Computed values

Be5Rh3 [I4/mmm] / PBE / V/N 10.2 Å3/atom
VCr2H5 [P63/mmc] / r2SCAN / magnetic moment per atom 0.00 μB/atom
strontium metaniobate [P63/mcm] / r2SCAN (remark: without LO-TO splitting) / maximum zone-center phonon frequency (no LO-TO splitting) 743 cm⁻¹
Cu5Ge5Sc3Y2 [R3m] / r2SCAN / magnetic moment per atom 0.00 μB/atom
Li2PdTl [I4/mmm] / r2SCAN / magnetic moment per atom 0.00 μB/atom
CuZn2AlSe4 [I-42m] / r2SCAN / V/N 22.2 Å3/atom
Li5Sr4Mn2N8 [C2] / r2SCAN / V/N 12.6 Å3/atom
AlB2O6Sc [R-3] / r2SCAN / clamped-ion permittivity ε∞ computed with the r2SCAN functional 3.37
GdNi3B [Pm-3m] / r2SCAN / largest site-resolved magnetic moment 7.01 Bohr magnetons / magnetization 1.49 T / absolute value of the spin polarization at EF 39 % / energy of the lowest non-ferromagnetic order relative to the ferromagnetic state 15 meV per magnetic atom
Hg2O6RhTa [C2/m] / HSE06 / theoretical band-gap energy 1.45 eV
FeNi2O4 [C2/m] / r2SCAN+U / V/N 10.3 Å3/atom
BrI4KSr2 [I4/mcm] / an optimally tuned hybrid with spin-orbit coupling / theoretical band-gap energy 5.68 eV
Fe6Mn2ScTi3 [P3m1] / r2SCAN / magnetic moment per atom 1.12 μB/atom
Cl4NbO4Re [Amm2] / r2SCAN+rVV10 / formation energy -1.73 eV atom⁻¹
Cs2BiOF5 [I4mm] / a learned potential, on a structure that the potential relaxed and DFT didn't / volume of the MLFF-optimized structure without DFT optimization 21.52 Å3/atom / formation energy from a machine-learning potential on its own relaxed structure without DFT relaxation -2.259 eV atom⁻¹ / MLIP energy above competing phases (MLIP-relaxed structure, no DFT relaxation) 146 meV per atom
Ba3Se5Zr [P63/mcm] / r2SCAN+rVV10 (remark: the magnetic order is undecided) / magnetic moment per atom 0.00 μB/atom
HgO2Sr [P63/mmc] / r2SCAN / theoretical lowest direct bandgap 3.01 eV
europium borate [P212121] / r2SCAN / largest site-resolved magnetic moment 5.99 Bohr magnetons / magnetization 1.30 T / energy of the lowest non-ferromagnetic order relative to the ferromagnetic state 5 meV per magnetic atom
Ruddlesden–Popper antiperovskite Br3Li7O2 / PBE / density 3.10 g/cm3 / decomposition energy (negative if stable) 24 meV per atom / cohesive energy of the solid 3.49 eV atom⁻¹
YAuIn [P-62m], no spin / r2SCAN / formation energy -0.87 eV atom⁻¹
Mg7Tb [R-3m] / PBE / G 16 GPa / Young's modulus (Y) 41 GPa
AsNi2 [P-62m] / r2SCAN / magnetic moment per atom 0.00 μB/atom
LiTlHfSe3 [Cmcm] / r2SCAN / theoretical band-gap energy 1.41 eV
B33 HfNi [Cmcm], spin polarisation off / r2SCAN / formation energy -0.50 eV atom⁻¹; vs lab value: HfNi (Cmcm): formation enthalpy = -96.7 kJ/mol, or -0.501 eV per atom (by direct synthesis calorimetry)